Computed values

Formula  Symmetry  System  Functional  Remark  Result  experimental value
AlN  -  sheet  HSE06+D3(BJ)  -  ionization energy 6.13 eV  -
trigonal MoSeS  P-3m1  point defect Bi<sub>Mo</sub> (next to 6 S), 25% Bi  GFN1-xTB (tight binding)  doubtful: it relaxed to a cell whose proportions differ from the given one's by over 8%  calculated gap between filled and empty levels 0.000 eV  -
monoclinic Ga<sub>2</sub>Al<sub>2</sub>GeO<sub>8</sub>  Cm  point defect V<sub>Al</sub><sup>0</sup> (4-fold site), 26-atom cell, from the pure elements  PET-OMat-S (machine-learned potential)  -  defect formation energy 11.89 eV  -
monoclinic Sn<sub>2</sub>PbSi<sub>3</sub>Ge<sub>6</sub>  Cm  -  DFT-LDA  -  density of states within about 0.4 eV of the Fermi level 0.055 states/eV per atom; energy of mixing from SnSiGe2 and PbSiGe2 in the Cm structure 1.744 meV/atom  -
monoclinic scandium gallium indium nitride (Sc<sub>3</sub>GaIn<sub>2</sub>N<sub>6</sub>)  Pm  -  RPBE  doubtful: it includes the strain energy of another functional's geometry  energy of mixing from Sc2InN3 and Ga2InN3 in the P21/m structure 30.40 meV/atom  -
trigonal indium aluminum arsenide (InAl<sub>5</sub>As<sub>6</sub>)  P-3m1  point defect Si<sub>As</sub> (site 2 of 3), 1 in 18  GGA-PBEsol  -  density of states within about 0.4 eV of the Fermi level 0.330 states/eV per atom  -
argutite (GeO<sub>2</sub>)  -  (101)-oriented surface, 7.3 Å film  DFT-LDA  -  ionization energy 7.39 eV  -
rhombohedral InSe  -  freestanding sheet, 1 layer  PBE+D3(BJ)  -  ionization energy 5.99 eV  -
Ga3AsSb2  P3m1  neutral Sb vacancy (site 1 of 2), 24-atom cell, from the pure elements  optB88-vdW  doubtful: it includes the strain energy of another functional's geometry  defect formation energy 2.20 eV  -
AlB2-type YB<sub>2</sub>  -  (11-20)-oriented surface, 6.5 Å film  GGA-PBEsol  -  surface energy 2.33 J/m2  -
trigonal B<sub>3</sub>As<sub>2</sub>Sb  P3m1  (11-20)-oriented surface, 7.0 Å film  WC  -  ionization energy 4.95 eV  -
chalcopyrite CuInS2  I-42d  -  r²SCAN  -  calculated band gap 0.26 eV  band gap 1.53 eV (chalcopyrite, 300 K)
trigonal Ta<sub>2</sub>Nb<sub>2</sub>CN<sub>3</sub>  P3m1  point defect V<sub>Ta</sub><sup>0</sup> (next to 6 N), 32-atom cell  r²SCAN  -  mean outward shift of the defect site's first shell of neighbours 0.092 Å; largest shift of a host atom 0.150 Å  -
rhombohedral Na<sub>2</sub>Li<sub>2</sub>TeSe  R3m  (11-20)-oriented surface, 9.4 Å film  GGA-PBE  -  electron affinity 1.84 eV  -
Ba2PbAs2  Cmc21  (100) surface, 4.5 Å film  MACE-MPA-0 (machine-learned potential)  -  surface energy 0.35 J/m2  -
trigonal ordered CdSe<sub>0.5</sub>Te<sub>0.5</sub>  P3m1  (11-20)-oriented surface, 8.8 Å film  GGA-PBEsol  doubtful: it includes the strain energy of another functional's geometry  surface energy 0.23 J/m2  -
tetragonal Ni-Au-Al compound Ni<sub>2</sub>Au<sub>3</sub>Al<sub>3</sub>  P4mm  (110)-oriented surface, 6.9 Å film  r²SCAN  -  work function 4.72 eV  -
orthorhombic titanium tantalum silicide (TiTaSi<sub>2</sub>)  Immm  -  GGA-PBE  doubtful: it includes the strain energy of another functional's geometry  energy of formation -0.39 eV/atom  -
Cd3ZnO4  C2/m  -  MACE-MPA-0+D3(BJ) (machine-learned potential)  -  volume 12.4 Å³/atom  -
bcc V  -  (110)-oriented surface, 12.6 Å film  revPBE  doubtful: it includes the strain energy of another functional's geometry  surface energy 2.34 J/m2  V (bcc, Im-3m): mean surface energy 2.5 J/m²
rhombohedral GeSe  -  (11-20)-oriented surface, 7.8 Å film  GGA-PBEsol  -  surface energy 0.34 J/m2  -
hexagonal indium telluride (InTe)  P6<sub>3</sub>/mmc  freestanding sheet, 1 layer  HSE  -  calculated smallest direct gap 2.324 eV  InTe (P63/mmc): band gap 1.8 eV (film, 2 layers, scanning tunnelling spectroscopy)
Be2Cr  P63/mmc  (10-10) surface, 3.6 Å film  vdW-DF-cx  doubtful  density of states within about 0.2 eV of the Fermi level 0.676 states/eV per atom  -
trigonal gallium aluminum indium nitride (Ga<sub>3</sub>AlIn<sub>2</sub>N<sub>6</sub>)  P31m  (10-10)-oriented surface, 14.8 Å film  HSE06@PBE  -  electron affinity 3.87 eV  -
monoclinic Mo<sub>4</sub>S<sub>2</sub>AsTe<sub>5</sub>  Cm  middle pair  PET-OMat-S (machine-learned potential)  doubtful: it includes the strain energy of another functional's geometry  interaction energy of the pair (negative for attraction) 0.101 eV  -
rocksalt HfN  -  point defect V<sub>Hf</sub><sup>0</sup>, 32-atom cell, N-rich  PBE+rVV10L  doubtful: it includes the strain energy of another functional's geometry  defect formation energy -1.48 eV  -
orthorhombic ordered Si<sub>2.5</sub>Ge<sub>1.5</sub>C  Imm2  (100)-oriented surface, 3.5 Å film  DFT-LDA  -  electron affinity 4.47 eV  -
Ga4Al4P5As3  Cm  Si substituting for P (site 2 of 5), 1 in 10  r²SCAN  -  lattice constant a 25.88 Å; lattice constant b 3.912 Å; lattice constant c 6.803 Å; mean distance from the doped site to its 4 nearest neighbours 2.405 Å; change in volume per atom 0.702 %  -
trigonal CdHgSTe  P3m1  -  RPBE  -  volume 32.9 Å³/atom  -
Cu3Au-type VPt<sub>3</sub>  -  -  GGA-PBE  -  density of states within about 0.2 eV of the Fermi level 1.136 states/eV per atom; mean Fermi velocity 2.520 10⁵ m/s; spin polarisation near the Fermi level 72.83 %; largest spin moment on one atom 1.391 μB  VPt3 (phase not stated): ordered moment 1 μB (for V, 1.7 K, atomically ordered)
Fe5Ni  R-3m  (11-20) surface, 5.8 Å film  MEAM (force field)  -  surface energy 1.55 J/m2  -
tetragonal lead sulfide (PbS<sub>2</sub>)  I4/mcm  -  GGA-PBE  -  calculated gap between filled and empty levels 0.000 eV  -